According to SevenNet-l3i5 (machine-learned potential), Hf2N2O (001) (C2/c, #15) (4.8-Å-thick slab) has a surface formation energy of 1.43 J/m^2. According to LAK, Si replacing N (SiN) (next to 1 B) in Ca3BN3 (P4/mmm, #123) (1 out of 12) has a calculated widest gap in the density of states around E_F of 1.653 eV and a calculated energy of the lowest unoccupied state relative to the highest occupied state of 0.000 eV. According to DFT (PBEsol), the (111) surface of L12 LaTl3 (Pm-3m) (8.3 Å film) has an E_vac − E_F of 3.56 eV. At the DFT (PBEsol) level, CoThSi3 (100) (I4mm, #107) (8.3-Å-thick slab) shows a surface formation energy of 1.56 J/m^2. At the HSEsol level, SnAg2BaS4 (010) (I222, #23) (10.7-Å-thick slab) shows a calculated energy band gap of 2.20 eV. In experiments on bulk SnAg2BaS4 (orthorhombic, I222), the band gap is 1.77 eV (single crystal). According to r²SCAN+SOC, S replacing N (SN) in Ga4PN3 (P-43m, #215) (1 out of 12) (remark: doubtful: it includes the strain energy of another functional's geometry) has a substitution energy E_sub of -0.41 eV. At the DFT (r2SCAN) level, ordered MgS0.5Se0.5 (11-20) (R3m, #160) (6.2-Å-thick slab) shows an E_vac − E_CBM of 2.90 eV. At the PBE+D3(BJ) level, neutral antisite S on the Se sublattice (SSe) in SnZrS3Se (P3m1, #156) (24-site supercell) shows an average outward displacement of the defect's nearest neighbors of -0.025 Å and a largest displacement magnitude among host-lattice atoms of 0.026 Å. According to DFT (PBEsol), Cl substituting for S in a sheet of TaS2 (1 in 24) has a D(E) averaged from about 0.4 eV below to about 0.4 eV above E_F of 0.374 states/eV per atom. At the rVV10 level, an ultrathin sheet of ZrSSe (Cm, #8) (1-layer slab) shows an E_f of -1.41 eV/atom. According to DFT (LDA), the (001) surface of monoclinic HfO2 (P21/c) (13.1 Å film) has an E_vac − E_VBM of 7.41 eV. At the DFT (r2SCAN) level, HgCd2SeTe2 (11-20) (P3m1, #156) (4.5-Å-thick slab) shows a surface formation energy of 0.19 J/m^2. According to rev-vdW-DF2, an ultrathin sheet of alpha-GeSe (4-layer stack) has an E_vac − E_CBM of 3.89 eV. Experimentally, GeSe (Pnma) has an electron affinity of 4.27 eV (ionisation energy less the band gap). At the HSEsol level, wurtzite InAs (11-20) (6.4-Å-thick slab) shows an E_vac − E_VBM of 5.68 eV. As measured, InAs (F-43m) has an ionisation energy of 5.31 eV (photothreshold). According to DFT (PBEsol), CsCl-type AlNi (110) (16.2-Å-thick slab) has an E_vac − E_F of 4.84 eV. As measured, it has a work function of 4.81 eV (CsCl structure (B2), (110) face, photoemission low-energy cutoff). At the PBE+D3(BJ) level, a neutral Te vacancy (site 1 of 2) in Te (C2) (under -2% of biaxial strain in the (11-20) plane, 24-atom cell, from the pure elements) shows an E_form of 0.82 eV. At the HSE06@PBE level, the (110) surface of zinc-blende MgSe (F-43m) (8.4 Å film) shows an E_vac − E_CBM of 3.13 eV. At the DFT (PBE) level, ZrAs2 (001) (Pnma, #62) (18.0-Å-thick slab) (remark: doubtful) shows a D(E) averaged from about 0.2 eV below to about 0.2 eV above E_F of 0.105 states/eV per atom. According to MACE-MPA-0 (machine-learned potential), Cr2TiSi6 (001) (C222, #21) (6.3-Å-thick slab) has a surface formation energy of 1.91 J/m^2. At the DFT (PBEsol) level, PdNi2Pt2 (Cm, #8) shows a cell volume per atom of 13.2 Å³ per atom. At the PET-OMat-S (machine-learned potential) level, PtMn3 (10-10) (P6_3/mmc, #194) (8.9-Å-thick slab) shows a surface formation energy of 2.30 J/m^2. According to DFT (PBEsol), AlZr3 (111) (Pm-3m, #221) (7.5-Å-thick slab) has an E_vac − E_F of 4.12 eV. According to DFT (PBEsol), the (100) surface of InAgTe2 (P-421m) (7.3 Å film) has an E_vac − E_VBM of 5.00 eV. According to SevenNet-l3i5 (machine-learned potential), Mo2WReO12 (I4mm, #107) has a cell volume per atom of 14.3 Å³ per atom. At the DFT (r2SCAN) level, TaHfSi2 (P4/mmm, #123) shows a D(E) averaged from about 0.4 eV below to about 0.4 eV above E_F of 0.466 states/eV per atom. According to AM05, Hg10Ag2Cd3Te15 (C2, #5) (intermediate pair configuration) (remark: doubtful: it includes the strain energy of another functional's geometry) has an E_int of the pair (< 0 for attraction) of 0.077 eV. At the DFT (PBEsol) level, vanadium replacing Mo in MoW2Si6 (C222, #21) (1 out of 4) shows a substitution energy E_sub of -0.28 eV. According to r²SCAN+D3(BJ), Pb replacing Sb (PbSb) in rhombohedral SbI3 (1 out of 8) has a substitution energy E_sub of -0.19 eV. At the DFT (PBEsol) level, the (110) surface of HfTiRuCu (P4mm) (4.4 Å film) shows a calculated energy band gap of 0.00 eV. According to DFT (r2SCAN), PtSnS2Se2 (Pm, #6) (remark: doubtful: it includes the strain energy of another functional's geometry) has an E_f of -0.45 eV/atom. At the MEAM (force field) level, the (0001) surface of hcp Rh (P63/mmc) (10.8 Å film) shows a surface formation energy of 2.53 J/m^2. At the DFT (LDA) level, a neutral K-site vacancy (VK) in KCsO (F-43m, #216) (48-site supercell) (remark: doubtful) shows a total spin magnetic moment of the cell of 0.225 μ_B and a maximum site-projected spin moment of 0.011 μ_B.